DFT results

According to RPBE, TaTiO4 (P-4m2) (at 8 GPa) has a theoretical energy gap of 0.00 eV.
According to PBEsol, ordered W0.5Mo0.5 (Cmmm) (+1% isotropic strain within the (001) plane) has a theoretical energy gap of 0.00 eV.
At the HSE06 level, InScN2 (P3m1) (at 6 GPa) shows a theoretical energy gap of 2.70 eV.
According to PBEsol, ZnHgSiSe2S2 (P-4) (-1.5% isotropic strain within the (110) plane) has a theoretical energy gap of 1.07 eV.
According to HSE03, Al2GaN2As (P3m1) has a theoretical energy gap of 0.00 eV.
According to LDA, SnCdSSe (Pmc21) (on the lattice of SnGeSSe) has a theoretical energy gap of 0.00 eV.
Measurements on Tl2As2SnS6 (P-3) find a band gap of 1.68 eV (powder, diffuse reflectance). According to GW (G0W0@PBE), Tl2As2SnS6 (P-3) has a theoretical energy gap of 1.69 eV.
At the PBEsol level, MoWGe2Si2 (P4/mmm) shows a theoretical energy gap of 0.00 eV.
At the HSE06@PBE level, a two-dimensional crystal of MoSSe (biaxial strain ε∥ = +3%) shows a theoretical energy gap of 1.41 eV.
At the HSE06@PBE level, a sheet of BN (-1% biaxial strain in its plane) shows a theoretical energy gap of 5.61 eV.
At the PBEsol level, Ti3NbO8 (Pmm2) (+4.5% shear, axes [010] and [100]) shows a theoretical energy gap of 0.00 eV.
At the PBE level, CuInCo (P3m1) shows a theoretical energy gap of 0.00 eV.
According to PBE, ordered In0.5Ga0.5S (P4/mmm) has a theoretical energy gap of 0.00 eV.
At the GW (G0W0@PBE) level, ZrSiC2 (P63mc) (-2% isotropic strain within the (0001) plane) shows a theoretical energy gap of 1.02 eV.
At the HSE06 level, ordered Hf0.5Ti0.5Cl4 (P2) (+1.5% uniaxial strain parallel to [001]) shows a theoretical energy gap of 3.63 eV.
At the LDA level, WMoSe2Te2 (P-6m2) (+2.4% biaxial strain in the (0001) plane) shows a theoretical energy gap of 0.40 eV.
According to PBE, TiTaN (Cmmm) has a theoretical energy gap of 0.00 eV.
At the GLLB-SC level, defect pyrochlore silver tantalate shows a theoretical energy gap of 2.63 eV.
At the HSE06@PBE level, GaAlN2 (P3m1) (-1.2% biaxial strain in the (0001) plane) shows a theoretical energy gap of 3.91 eV.
In experiments on AlP (F-43m), the band gap is 2.45 eV (300 K). According to GW (G0W0@PBE), wurtzite AlP (P63mc) has a theoretical energy gap of 2.78 eV.
According to HSE06, Cd2HgSTe2 (Imm2) (+0.8% uniaxial strain along [001]) has a theoretical energy gap of 0.64 eV.
At the PBEsol level, CoFeSi4 (R-3m) (+2.4% isotropic strain within the (0001) plane) shows a theoretical energy gap of 0.00 eV.
According to PBE, Zn3PBi (Pmm2) (+1.6% isotropic strain within the (001) plane) has a theoretical energy gap of 0.00 eV.
In the lab, MnCdTe2 (alloy, F-43m) shows a band gap of 2.1 eV (293 K, optical absorption edge). According to PBEsol, MnCdTe2 (Pmn21) (remark: not the ground state) has a theoretical energy gap of 0.18 eV.
At the LAK level, Al6TaTi (Cmmm) (+3% isotropic strain within the (010) plane) shows a theoretical energy gap of 0.00 eV.
In experiments on ZnO (hexagonal), the band gap is 3.3 eV (298 K, direct, approximate). At the HSE06@PBE level, BCT-zinc oxide shows a theoretical energy gap of 2.58 eV.
According to r2SCAN, Cu4NaS3 (P4/mmm) has a theoretical energy gap of 0.00 eV.
According to HSE06, Sn2MoS3Se3 (P3m1) has a theoretical energy gap of 0.00 eV.
According to HSE06, CrTaN2 (P4/mmm) (+4.5% biaxial (001) strain at constant perpendicular cell length) has a theoretical energy gap of 0.00 eV.
According to PBE, ordered CoGe0.25Si0.75 (R3) (+1.12% shear, axes [11-20] and [0001]) has a theoretical energy gap of 0.00 eV.
According to r2SCAN, SnGe3SSe3 (Pmm2) has a theoretical energy gap of 0.00 eV.
According to HSE06@PBE, Al7GaAs4Sb4 (Cm) (+1.5% isotropic strain within the (100) plane) has a theoretical energy gap of 1.02 eV.